Computed values

At the r2SCAN+rVV10 level, ZrAu$_{2}$AsP in No. 129 shows a volume per atom of 19 Å³ per atom.

According to r2SCAN+U+rVV10, NiIrCl$_{5}$ in No. 12 has a volume per atom of 22 Å³ per atom.

According to r²SCAN, TiMoBe$_{4}$ in No. 194 has a volume per atom of 11 Å³ per atom.

At the r²SCAN level, HfCuAg2 in P4mm shows a volume per atom of 17 Å³ per atom.

At the r2SCAN+rVV10 level, XeBr2 in Pmma shows a volume per atom of 40 Å³ per atom.

According to PBE0, SrHf(BO3)2 in R3 has a volume per atom of 12 Å³ per atom.

According to r2SCAN+rVV10, ordered In$_{0.5}$Ga$_{1.5}$S$_{3}$ in No. 1 has a volume per atom of 22 Å³ per atom.

According to r²SCAN, Ba$_{2}$GaSe$_{3}$ in No. 28 has a volume per atom of 36 Å³ per atom.

According to r²SCAN, TaFe$_{2}$C in No. 139 has a volume per atom of 12 Å³ per atom.

At the r2SCAN+rVV10 level, Sr$_{2}$PbTe$_{3}$ in No. 71 shows a volume per atom of 36 Å³ per atom.

According to r2SCAN+rVV10, MgAl$_{2}$SiN$_{4}$ in No. 31 has a volume per atom of 10 Å³ per atom.

According to r²SCAN, YMo4N5 in Pbcm has a volume per atom of 12 Å³ per atom.

According to r2SCAN+U, MnSi$_{2}$B$_{2}$O$_{8}$ in No. 147 has a volume per atom of 10 Å³ per atom.

At the r2SCAN+rVV10 level, HfSn$_{3}$O$_{5}$ in No. 14 shows a volume per atom of 16 Å³ per atom.

According to HSE06, Ag$_{2}$WO$_{4}$ in No. 1 has a volume per atom of 16 Å³ per atom.

At the r2SCAN+rVV10 level, AlWO$_{5}$ in No. 147 shows a volume per atom of 11 Å³ per atom.

According to r2SCAN+U, Fe6In7GaO21 in Pm has a volume per atom of 12 Å³ per atom.

According to r2SCAN+U, BaNi$_{2}$TiO$_{6}$ in No. 12 has a volume per atom of 11 Å³ per atom.

At the r2SCAN+rVV10 level, NbPSe in No. 166 shows a volume per atom of 20 Å³ per atom. When NbPSe (Immm) is measured, the volume is 17.15 Å³/atom (diffraction).

According to r2SCAN+U, Hf$_{2}$GeO$_{6}$ in No. 150 has a volume per atom of 11 Å³ per atom.

At the r²SCAN level, Co3WN5 in I4/mmm shows a volume per atom of 11 Å³ per atom.

According to r²SCAN, Hf$_{3}$GeC$_{2}$ in No. 166 has a volume per atom of 15 Å³ per atom.

According to r2SCAN+rVV10, Sn$_{2}$Ge$_{2}$Sb$_{5}$ in No. 166 has a volume per atom of 30 Å³ per atom.

At the r2SCAN+U level, Ba$_{3}$V$_{2}$O$_{7}$ in No. 139 shows a volume per atom of 14 Å³ per atom.